First-principles data

Within r²SCAN, the sodium strontium osmium oxide NaSr2OsO6 in P21/c is found to have a ΔE_f of -2.18 eV atom⁻¹.
Within GGA-PBE, Tl2SrSiS4 in Ama2 is found to have a calculated minimum direct band gap of 1.70 eV.
Within r2SCAN+rVV10, the sodium cobalt sulfide Na2CoS2 in P42/nmc is found to have a max. atomic moment of 2.37 μB, a μ_0M_s of 0.00 T and an energy of the lowest non-ferromagnetic order relative to the ferromagnetic state of -64.9 meV per magnetic atom.
Within GGA-PBE, ScSbO4 in P21/c is found to have a volume of 12.2 Å^3/atom.
the zirconium manganese nickel antimonide ZrMnNi2Sb2 in I-42d was studied in r²SCAN, where its density equals 7.64 g/cm^3, its decomposition energy ΔE_d (compound minus competing phases) equals -21 meV per atom and its atomization energy per atom equals 4.48 eV atom⁻¹.
Within r2SCAN+rVV10, BaAl2SiTe6 in P1 is found to have a ΔE_f of -0.74 eV atom⁻¹.
Within r²SCAN, the potassium copper fluoride KCuF4 in I4/mcm is found to have a largest altermagnetic splitting between spin-up and spin-down bands of 0.04 eV and an energy of the lowest non-altermagnetic order relative to the lowest altermagnetic order of 8.5 meV per magnetic atom.
the zirconium manganese iron phosphide ZrMn2Fe3P3 in Amm2 was studied in r²SCAN, where its density equals 6.47 g/cm^3, its decomposition energy ΔE_d (compound minus competing phases) equals 74 meV per atom, its atomization energy per atom equals 4.66 eV atom⁻¹ and its DOS at the Fermi level equals 0.61 per eV per atom.
the cesium rhodium bromide CsRhBr3 in Pm-3m (ISPIN = 1) was studied in r²SCAN, where its bulk modulus K equals 43 GPa.
Within HSE, SrCuTeF in P4/nmm is found to have a ΔE_f of -2.10 eV atom⁻¹.
the europium copper sulfide Eu4Cu2S5 in P-3m1 was studied in GGA-PBE, where its magnetization M equals 2.54 μB per atom.
MnO2 in Fd-3m was studied in GGA-PBE, where its calculated minimum direct band gap equals 1.62 eV. As measured, MnO2 (P42/mnm) has a band gap of 0.26 eV (powder).
the aluminum titanium nitride AlTi4N3 in P63/mmc was studied in r²SCAN, where its volume equals 11.2 Å^3/atom. As measured, it has a volume of 11.33 Å³/atom (diffraction).
GdPd2Si2 in I4/mmm was studied in r²SCAN, where its bulk modulus K equals 139 GPa.
Within r2SCAN+rVV10, the sodium calcium sulfide Na2CaS2 in Pbcn is found to have a volume of 24.9 Å^3/atom.
BaAlBO4 in P21/c was studied in r²SCAN, where its ΔE_f equals -3.08 eV atom⁻¹.